With DFT-PBE, we obtain for Cu₃Sn (space group Pmmn) (-0.8% biaxial strain in the (001) plane) a longest distance from Cu to its first shell of neighbours of 3.066 Å and a strain normal to the (001) plane of 1.159 %. Calculations on Ni3Ag3Sn2 (space group Pmm2) with DFT-PBE yield a formation energy of 0.04 eV per atom. With DFT-PBE, we obtain for ZrNbCN (space group Pmm2) a density of states within about 0.2 eV of the Fermi level of 0.778 states/eV per atom and a mean Fermi velocity of 2.966 10⁵ m/s. With DFT (r2SCAN), we obtain for GaAl₂B₃N₆ (space group P3m1) (+3% shear strain between [11-20] and [1-100]) (remark: doubtful) a mean electron effective mass of 0.59 electron masses. With DFT-PBEsol, we obtain for In₄GaB₃N₈ (space group P3m1) (remark: doubtful: the gap is so narrow that the bands may be crossed or inverted) a calculated band gap of 0.12 eV. Calculations on Au₃Ag₃Sn₂ (space group Amm2) (-3.6% biaxial strain in the (001) plane) with DFT-PBE yield a density of states within about 0.2 eV of the Fermi level of 0.304 states/eV per atom and a mean in-plane stress, positive in tension of -2.483 GPa. With DFT (LDA), we obtain for MgZnO2 (space group Pmc21) (+1.6% uniaxial strain along [100]) a mean electron effective mass of 0.27 electron masses. With DFT-PBEsol, we obtain for an isolated sheet of WSSe (-0.75% biaxial strain in its plane) (remark: doubtful) an electron affinity of 4.02 eV. With DFT (LDA), we obtain for ordered Sn₀.₁Si₀.₄Ge₀.₅ (space group I-4) a calculated smallest direct gap of 0.982 eV. With DFT-PBE, we obtain for Ta₂VN₃ (space group P-6) (remark: doubtful) a density of states within about 0.2 eV of the Fermi level of 0.199 states/eV per atom. Calculations on alpha-tin(II) sulfide (space group Pnma) with DFT (LDA) yield a bulk modulus of 45 GPa. In experiments on it, the bulk modulus is 38.68 GPa (polycrystal, 97% dense, ultrasonic speeds). Calculations on chalcopyrite magnesium silicon nitride (space group I-42d) with CHGNet 0.3.0 (machine-learned potential) yield a volume of 10.8 Å³ per atom. With SevenNet-0 (machine-learned potential), we obtain for Au₅PdSn₆ (space group P-3m1) a bulk modulus of 70 GPa. Calculations on Sc₂InAlN₄ (space group I-4m2) with DFT-PBEsol yield a hole mass (harmonic mean over directions) of 0.662 m_e. With DFT (LDA), we obtain for PbGe5C2 (space group P3m1) (remark: doubtful: it includes the strain energy of another functional's geometry) a formation energy of 0.62 eV per atom. Calculations on RuFeIn₂ (space group P4/mmm) (at 6 GPa) with MACE-MPA-0 (machine-learned potential) yield a volume of 16.1 Å³ per atom. Calculations on Sr₂GaSbO₆ (space group P4/mmm) with DFT (r2SCAN) yield a bulk modulus of 163 GPa. Calculations on gold (space group Fm-3m) with DFT-PBE yield an elastic constant C44 of 39.36 GPa, a Poisson's ratio (Hill average) of 0.421, a longitudinal speed of sound in a polycrystal of 3.103 km/s, a transverse speed of sound in a polycrystal of 1.148 km/s and an elastic Debye temperature of 147.5 K. Experiment gives Au (Fm-3m) a C44 of 42 GPa (fcc), a Poisson's ratio of 0.44 (293 K), a longitudinal speed of sound of 3.355 km/s (cubic, 0 K), a transverse speed of sound of 1220 m/s and a Debye temperature of 165 K (compiled low-temperature limit). With HSE06@PBE, we obtain for a sheet of CaSnO2 (-1.6% biaxial strain in its plane) a calculated smallest direct gap of 2.785 eV. With MEAM (force field), we obtain for face-centered cubic platinum (+1.6% biaxial strain in the (001) plane, other dimensions held) an energy relative to the unstrained cell of 13.79 meV/atom and a mean in-plane stress, positive in tension of 8.765 GPa. With SevenNet-0 (machine-learned potential), we obtain for Co₃Ni₄Cu (space group P2/m) a shear modulus (Hill average) of 64.19 GPa, a Young's modulus (Hill average) of 172.9 GPa, a Poisson's ratio (Hill average) of 0.347, a longitudinal speed of sound in a polycrystal of 5.527 km/s, a transverse speed of sound in a polycrystal of 2.678 km/s and an elastic Debye temperature of 402.6 K. With PBE+D3(BJ), we obtain for CP2 (space group Pa-3) a density of states within about 0.4 eV of the Fermi level of 0.403 states/eV per atom. Calculations on SrBi2Ta2O9 (space group I4/mmm) (at 6 GPa) with DFT-PBEsol yield a volume of 12.8 Å³ per atom. As measured, SrBi2Ta2O9 (I4/mmm) at ambient pressure has a volume of 13.85 Å³/atom (diffraction). With DFT-PBE, we obtain for Ti8CN3 (space group C222) (+1% biaxial strain in the (001) plane) a density of states within about 0.4 eV of the Fermi level of 0.502 states/eV per atom. Calculations on CoHfO₃ (space group R3c) with MACE-MPA-0 (machine-learned potential) yield a shear modulus (Hill average) of 67.10 GPa, a Young's modulus (Hill average) of 177.2 GPa, a Poisson's ratio (Hill average) of 0.320, a longitudinal speed of sound in a polycrystal of 5.643 km/s, a transverse speed of sound in a polycrystal of 2.902 km/s and an elastic Debye temperature of 423.9 K. Calculations on HfZrSi₂O₈ (space group I-4m2) (+2% biaxial strain in the (110) plane) with DFT-PBEsol yield a volume of 11.0 Å³ per atom. Calculations on KBiSn₂O₆ (space group P4/mmm) with MACE-MPA-0 (machine-learned potential) yield a bulk modulus of 142 GPa. Calculations on Ag3Sb (space group Pmm2) (+0.8% uniaxial strain along [100]) with SevenNet-l3i5 (machine-learned potential) (remark: doubtful: it relaxed to a cell whose proportions differ from the given one's by over 8%) yield an energy relative to the unstrained cell of 0.043 meV/atom and a uniaxial stress, positive in tension of 0.083 GPa. With DFT-PBE, we obtain for ordered AlSb₀.₂₅As₀.₇₅ (space group P-43m) (+3% uniaxial strain along [001]) a volume of 25.4 Å³ per atom. Calculations on Ba₂ZrSi₂O₈ (space group P4bm) (-3% biaxial strain in the (001) plane) with DFT-PBE yield a volume of 15.4 Å³ per atom. Calculations on Mg₂CdZnO₄ (space group P4mm) with MACE-MPA-0 (machine-learned potential) yield a shear modulus (Hill average) of 47.79 GPa, a Young's modulus (Hill average) of 126.6 GPa, an elastic constant C11 of 267.8 GPa, an elastic constant C12 of 79.54 GPa, an elastic constant C13 of 109.6 GPa and an elastic constant C33 of 103.8 GPa. Calculations on ZrTaSnSe₆ (space group P3m1) (+1% uniaxial strain along [11-20], other dimensions held) with DFT (LDA) yield a calculated band gap of 0.00 eV.